| Compound | Space group | System | Method | Remark | Mean atomic volume [Å³/atom] | observed |
|---|---|---|---|---|---|---|
| Ge2N2O | Cmc21 | -0.8% biaxial strain in the (001) plane | PBE | - | 14 | unstrained Ge2N2O (Cmc21): volume 13.68 Å³/atom (diffraction) |
| PdPtTe₂ | C2/m, monoclinic | - | LDA | - | 22 | - |
| Au₂CdGePt₂ | P-6m2, hexagonal | - | MACE-MPA-0 (machine-learned potential) | - | 18 | - |
| BiS₂Tl | R-3m, rhombohedral | uniaxial strain ∥ [11-20]: -2.4% | PET-OMat-S (machine-learned potential) | - | 27 | unstrained BiS2Tl (R-3m): volume 26.59 Å³/atom (295 K, diffraction) |
| PbF2 | Fm-3m | started as fluorite | PBEsol | - | 17 | volume 17.46 Å³/atom (diffraction) |
| elpasolite Cl₆Cs₂LiY | - | - | PBEsol | - | 28 | volume 28.82 Å³/atom (diffraction) |
| Cu2In2SnSb | P-4m2 | +3% biaxial strain in the (001) plane | SevenNet-0 (machine-learned potential) | - | 23 | - |
| AlInPSb | R3m, rhombohedral | - | PBEsol | - | 27 | - |
| Ba2ZrTiO6 | Fm-3m | at 6 GPa | rigid-ion Morse (force field) | - | 13 | - |
| cubic BaNbO₃ | - | - | CHGNet 0.3.0 (machine-learned potential) | - | 14 | volume 13.18 Å³/atom (diffraction) |
| AsB₃NP | Cm, monoclinic | pressure: 5 GPa | r2SCAN | - | 10 | - |
| Ta2O5 | I4/mmm | - | PBE | - | 19 | Ta2O5 (Pmmm): volume 12.73 Å³/atom (diffraction) |
| Bi₂Ga₂InP | I-4m2, tetragonal | (001)-plane biaxial strain: +3% | PET-OMAD-S (machine-learned potential) | - | 30 | - |
| HfO₈Zr₃ | P1, triclinic | - | MACE-MPA-0+D3(BJ) (machine-learned potential) | - | 12 | - |
| Hf2TiN3 | I4/mmm | - | PBEsol | - | 11 | - |
| MoS₃SeTa | P3m1, trigonal | (0001)-plane biaxial strain: +1% | PBE+D3(BJ) | - | 19 | - |
| AlAs₅Ga₄ | I-4m2, tetragonal | - | GFN1-xTB (tight binding) | - | 24 | - |
| C15 HfNi₂ | Fd-3m, cubic | - | PW91 | - | 14 | volume 13.72 Å³/atom (diffraction) |
| HfO₆SnSr₂ | I4/m, tetragonal | - | MACE-MPA-0+D3(BJ) (machine-learned potential) | - | 14 | - |
| Mn4GaAlP4 | C2/m | - | SevenNet-0 (machine-learned potential) | doubtful: it relaxed to a cell whose proportions differ from the given one's by over 8% | 13 | - |
| Mo₂S₇SeW₂ | P3m1, trigonal | - | SevenNet-l3i5+D3(BJ) (machine-learned potential) | - | 18 | - |
| Ca₂LaNbO₆ | Fm-3m, cubic | - | SevenNet-l3i5 (machine-learned potential) | - | 16 | - |
| BaCrSb₂ | I4/mmm, tetragonal | uniaxial strain ∥ [100]: -1.2% | PBE | - | 30 | - |
| Pt2Al3 | P-3m1 | at 12 GPa | MEAM (force field) | - | 15 | - |
| B₄Co₂Mo | Immm, orthorhombic | - | PET-OMat-S (machine-learned potential) | - | 8 | volume 8.34 Å³/atom (diffraction) |
| La2NiGaSb4 | P-4m2 | - | PBE | - | 26 | - |
| B₆Ni₄O₁₅ | R3, rhombohedral | - | PBE+U | - | 11 | - |
| O₈Ti₃Zr | C222, orthorhombic | (100)-plane biaxial strain: +1.2% | PET-OMat-S (machine-learned potential) | - | 13 | - |
| CuInCl4 | C2/m | - | LDA | - | 21 | - |
| MoRuN2 | P3m1 | at 5 GPa | PBEsol | - | 10 | - |
| As₂Ga₃P | I-4m2, tetragonal | - | PBEsol | - | 22 | - |
| Mo₂S₃Se | P-3m1, trigonal | ordered P-3m1 structure with 20% unlike-atom pairs | MACE-MPA-0+D3(BJ) (machine-learned potential) | - | 18 | - |